Calculated properties

Compound  Symmetry  Method  Result  lab value
C₄HN₇O₃  No. 14  r²SCAN+rVV10  CBM effective mass 6.50 mₑ  -
Ba8As2P3  Cmmm  r²SCAN+rVV10  ρλ figure of merit along the worst transport axis 173 ×10⁻¹⁶ Ω m²; spin polarization P of the electric current 87 %  -
Ni₄PtZn₅  No. 123  r²SCAN  computed bandgap 0.00 eV  -
KHgI3·H2O  Pna21  r²SCAN+rVV10  O NQCC (absolute value) 9.30 MHz; frequency of the uppermost O NQR line 2.54 MHz  -
LaW₂B₆  No. 71  r²SCAN  mean Bader atomic volume of lanthanum 18.1 Å3; mean Bader atomic volume of tungsten 12.9 Å3; mean Bader atomic volume of boron 8.8 Å3  -
Cu₇Ag  No. 12  r²SCAN  imaginary part of the interband dielectric function at 0.5 eV 12; imaginary part of the interband dielectric function at 0.75 eV 3.2; imaginary part of the interband dielectric function at 1 eV 1.4; imaginary part of the interband dielectric function at 1.25 eV 0.73; imaginary part of the interband dielectric function at 1.5 eV 0.54; imaginary part of the interband dielectric function at 2 eV 7.0  -
Mg₃CoBr₈  No. 166  r²SCAN+U+rVV10  shortest Co–Br bond length 2.62 Å; shortest Mg–Br bond length 2.66 Å  -
AgBiSn₂Se₄  No. 10  r²SCAN+rVV10  Drude plasma frequency 1.38 eV; Fermi velocity vF (rms) 4.72 ×10⁵ m/s; product of electrical resistivity ρ and carrier mean free path λ 135 ×10⁻¹⁶ Ω m²; smallest principal plasma frequency 1.11 eV; max. plasma freq. 1.61 eV; ρλ product along the best axis 109 ×10⁻¹⁶ Ω m²  -
Ba₃Au  No. 62  r²SCAN  total magnetic moment per atom 0.11 μ_B/atom  -
La₂NiRhO₆  No. 14  r²SCAN+U  mean Ni spin magnetic moment including the spin polarization it induces 2 Bohr magnetons; mean Rh spin magnetic moment including the spin polarization it induces 1 Bohr magnetons  -
Ag2Co2GeO6  C2/m  HSE  computed smallest direct gap 3.53 eV; computed band gap including spin-orbit coupling 3.00 eV  -
CsKAuF6  Cm  HSE  computed smallest direct gap 2.62 eV; computed band gap including spin-orbit coupling 2.57 eV  -
Pt2Cu3Zn  P21/m  r²SCAN  ρλ figure of merit along the worst transport axis 12.2 ×10⁻¹⁶ Ω m²  -
Ca₂AgAuP₂  No. 187  r²SCAN  Fermi-level density of states g(EF) in the presence of SOC 0.011 per eV per atom  -
Mg₂OsH₄  No. 63  r²SCAN shifted to the HSE06 gap  computed absorption edge offset above Eg 0.95 eV; absorption threshold for vertical transitions at α = 10 μm⁻¹ 3.47 eV; linear absorption coefficient (direct transitions, 589 nm) 0.00 per μm; η_max of an ideal 0.5 μm thick solar cell (direct transitions only) 2.3 %  -
Ce2AlGe6  C2/m  r²SCAN  volume per atom 21.4 Å^3/atom  -
Mg5In2Ga  I4/mmm  r²SCAN  mean Bader atomic volume of magnesium 9.8 Å3; mean Bader atomic volume of indium 35.7 Å3; mean Bader atomic volume of gallium 51.5 Å3  -
Co₂Ta₉S₆  No. 189  r²SCAN with spin–orbit coupling  orbital moment per Co atom (M ∥ c) 0.050 Bohr magnetons; mL(Co) with spins along the a direction 0.063 Bohr magnetons  -
RbPu₂S₆  No. 71  r²SCAN+rVV10  heat of formation -1.57 eV atom⁻¹  -
C₁₆H₁₃N₃O₃  No. 146  r²SCAN+rVV10  volume per atom 9.7 Å^3/atom  volume = 10.04 Å³/atom (125 K, diffraction)
TlSrPuBr₆  No. 163  r²SCAN+U  electric field gradient Vzz at Br -8.80 ×10²¹ V/m²; Br-site field-gradient asymmetry parameter 0.77; Br NQCC (absolute value) 65.7 MHz; frequency of the uppermost Br NQR line 35.9 MHz  -
ZrPd₅Al₄  No. 123  r²SCAN  unscreened plasma energy of the conduction electrons 6.59 eV; minimum unscreened ħω_p over polarizations 4.90 eV; ħω of the lowest plasmon 17.36 eV; LSPR quality factor −ε′/ε″ (λ = 633 nm) 1.0; αs (opaque sample) 31 %; luminous transmittance of a 10 nm thick film 52 %  -
CsRuIO6  P312  r²SCAN  Ru-projected spin moment magnitude from a calculation with spin-orbit coupling 1.14 Bohr magnetons; net spin magnetic moment including spin–orbit interaction 2.00 μB per formula unit  -
Y₆PdS₄  No. 63  r²SCAN  bulk modulus B 85 GPa  -
Au₂Al  No. 36  r²SCAN  imaginary part of the interband dielectric function at 0.5 eV 66; imaginary part of the interband dielectric function at 0.75 eV 62; imaginary part of the interband dielectric function at 1 eV 57; imaginary part of the interband dielectric function at 1.25 eV 66; imaginary part of the interband dielectric function at 1.5 eV 55; imaginary part of the interband dielectric function at 2 eV 34  -
La₂RhPd₃Al₄  No. 115  r²SCAN  volume per atom 19.4 Å^3/atom  -
Sr3Sn4Bi  I4/mcm  r²SCAN  imaginary part of the interband dielectric function at 3 eV 12; imaginary part of the interband dielectric function at 5 eV 6.1  -
ZrZnIn2  P4/mmm  r²SCAN  volume per atom 20.0 Å^3/atom  -
LaSnSe  No. 139  r²SCAN+rVV10  electric field gradient Vzz at La 2.05 ×10²¹ V/m²; La-site field-gradient asymmetry parameter 0.00; La NQCC (absolute value) 10.2 MHz; frequency of the uppermost La NQR line 2.19 MHz; electric field gradient Vzz at Sn -21.8 ×10²¹ V/m²; Sn-site field-gradient asymmetry parameter 0.36  -
La2Pd3GaAl4  P-4m2  r²SCAN  electronic density of states at the Fermi level N(EF) 0.61 per eV per atom  -
CaSc4Cu5  P4/mmm  r²SCAN  volume per atom 17.8 Å^3/atom  -
NpBeP  P63/mmc  r²SCAN  reflectance at a wavelength of 450 nm 37 %; reflectance at a wavelength of 550 nm 48 %; reflectance at a wavelength of 633 nm 52 %; reflectance at a wavelength of 650 nm 52 %  -